First-principles data

Experiment gives ZnO (P63mc) a volume of 11.90 Å³/atom (293 K, diffraction). rock-salt zinc oxide [Fm-3m] (rock-salt (B1) input geometry) was studied in AM05, where its cell volume per atom equals 9.8 Å^3/atom. Within GGA-PBE, MoCrNi2 [P4/mmm] (remark: doubtful) is found to have a lattice constant a of 2.551 Å, a c lattice constant of 7.507 Å, a calculated density of 9.020 g/cm³, an average nearest-neighbor distance of 2.519 Å, a minimum first-shell distance around Mo of 2.551 Å and a largest Mo–ligand distance in the first coordination shell of 2.701 Å. Within GGA-PBEsol, Cd7ZnS4Te4 [R3m] (+1% uniaxial deformation along [0001]) is found to have an average Poisson strain of -0.325 %. Li4NiPdAs4 [C2/m] was studied in GGA-PBEsol, where its formation energy per atom equals -0.48 eV atom⁻¹. Within r²SCAN, Y166 (YMn6Sn6) [P6/mmm] (remark: doubtful: the average over energy may be far from the value at the Fermi level itself, and can even change the other way) is found to have a N(E) within ~0.4 eV of EF of 0.556 states/eV per atom and a spin polarisation in the vicinity of the Fermi level of -15.99 %. Within PBE+D3(BJ), VSnSe4 [P-3m1] is found to have a total magnetic moment per atom of 0.18 μB/atom. Within r²SCAN, NaMgP [P63mc] is found to have a computed energy gap of 1.44 eV. Mn2CoNiSb2 [R3m] (at 3 GPa) was studied in PW91, where its total magnetic moment per atom equals 1.17 μB/atom. Ta2NbGe6 [C222] (biaxially strained by +1% in the (010) plane) was studied in GGA-PBEsol, where its computed energy gap equals 0.00 eV. When AlN (P63mc) is measured, the formation enthalpy is -318 kJ/mol (298.15 K). Within GGA-PBE, aluminum nitride (AlN) [P-6m2] is found to have a formation energy per atom of -0.59 eV atom⁻¹. ordered InSb0.75As0.25 [P-43m] was studied in GGA-PBEsol, where its calculated density equals 5.657 g/cm³, its average nearest-neighbor distance equals 2.731 Å, its lattice constant a equals 6.415 Å and its ⟨dNN⟩ (In site, 4-fold coordination) equals 2.779 Å. In experiments on HgTe (F-43m), the shear modulus is 14.7 GPa, the Young's modulus is 39.4 GPa (290 K, Hill average from single-crystal stiffnesses), the C11 is 54.8 GPa (zincblende, 290 K), the C12 is 38.1 GPa (zincblende, 290 K), the C44 is 21.1 GPa (zinc blende, 300 K) and the Poisson's ratio is 0.344 (isotropic average of measured elastic constants). Within GGA-PBEsol, HgTe [F-43m] is found to have a Voigt–Reuss–Hill shear modulus of 14.27 GPa, a Hill-averaged Young's modulus of 38.44 GPa, a single-crystal elastic constant C11 of 52.54 GPa, a single-crystal elastic constant C12 of 36.54 GPa, a single-crystal elastic constant C44 of 21.01 GPa and a Poisson's ratio (Hill) of 0.347. SnMoS3Se [P3m1] (pressurized to 6 GPa) was studied in PBE+D3(BJ), where its cell volume per atom equals 18.2 Å^3/atom. Within r2SCAN+D3(BJ), ordered In2S1.5Se1.5 [P2/m] is found to have a formation energy per atom of -0.73 eV atom⁻¹. ordered Sn0.5Ge0.5 [P63mc] was studied in LDA (remark: doubtful: it includes the strain energy of another functional's geometry), where its formation energy per atom equals 0.05 eV atom⁻¹. Within GGA-PBEsol, Ba3SrSn4O12 [Pmm2] (+2.4% [100] uniaxial strain, lateral dimensions fixed) is found to have an average nearest-neighbor distance of 2.196 Å, a minimum first-shell distance around Sr of 2.610 Å and a largest Sr–ligand distance in the first coordination shell of 3.219 Å. ordered W0.5Mo0.5Se2 [P-6m2] ((0001) plane strained biaxially by +2.25%, remaining dimensions unchanged) was studied in GFN1-xTB (tight binding), where its energy difference ΔE with respect to the unstrained lattice equals 10.69 meV atom⁻¹ and its mean in-plane stress (negative in compression) equals 3.753 GPa. Experiment gives SiC (phase not stated) a formation enthalpy of -65.3 kJ/mol (298 K). 21R-silicon carbide was studied in PET-MAD-S 1.6+D3(BJ) (machine-learned potential), where its formation energy per atom equals -0.36 eV atom⁻¹. BaCaZr2O6 [P4/mmm] was studied in GGA-PBE, where its formation energy per atom equals -3.24 eV atom⁻¹. K2PdC2 [P-3m1] was studied in GGA-PBEsol, where its conduction-band effective mass equals 0.36 m₀. Sr3ZrOsO7 [I4mm] was studied in HSE, where its total magnetic moment per atom equals 0.07 μB/atom. Within PBE+D3, Al5P3As2 [I-4m2] is found to have a computed Eg (direct) of 1.638 eV. In2AlAs3 [P3m1] (keeping the In2AlSb3 lattice) was studied in GGA-PBEsol (remark: doubtful), where its Voigt–Reuss–Hill shear modulus equals 21.01 GPa, its Hill-averaged Young's modulus equals 45.22 GPa, its single-crystal elastic constant C11 equals 45.53 GPa, its single-crystal elastic constant C12 equals 7.12 GPa, its single-crystal elastic constant C13 equals -0.10 GPa and its single-crystal elastic constant C33 equals 55.11 GPa. ordered Ge0.5Sn2.5N4 [F-43m] (+1.5% uniaxial deformation along [001]) was studied in PET-OMat-S (machine-learned potential), where its cell volume per atom equals 13.1 Å^3/atom. In experiments on Ir (Fm-3m), the C44 is 256 GPa (single crystal, 300 K), the Poisson's ratio is 0.26, the longitudinal speed of sound is 5380 m/s (fcc, 293 K), the transverse speed of sound is 3050 m/s (fcc) and the Debye temperature is 425 K (fcc, 0 K). fcc iridium was studied in GGA-PBE, where its single-crystal elastic constant C44 equals 254.2 GPa, its Poisson's ratio (Hill) equals 0.240, its polycrystalline longitudinal sound velocity equals 5.407 km s⁻¹, its aggregate shear-wave velocity VS equals 3.160 km s⁻¹ and its ΘD (elastic) equals 427.6 K. Within WC, TiVO3 [R-3] is found to have a maximum site-projected spin moment of 1.815 Bohr magnetons. Within r²SCAN, Mg5Cu2O7 [C2/m] (remark: doubtful) is found to have a cell volume per atom of 9.3 Å^3/atom. Within EAM (force field), TaW [Cmmm] is found to have an E − E(P2/m) of -8.57 meV atom⁻¹. zinc-blende boron phosphide [F-43m] was studied in LDA, where its mh* (harmonic average over directions) equals 0.282 m₀. Within r2SCAN+D3(BJ), AgIn [Pm-3m] is found to have a cell volume per atom of 20.2 Å^3/atom. SrMn2B2O7 [R32] was studied in PBE+U, where its lattice constant a equals 5.116 Å and its c lattice constant equals 25.36 Å. Within LDA, ordered Hg0.5Zn0.5S [P3m1] (biaxially strained by +0.8% in the (0001) plane) is found to have an energy difference ΔE with respect to the unstrained lattice of 0.825 meV atom⁻¹ and a mean in-plane stress (negative in compression) of 0.866 GPa.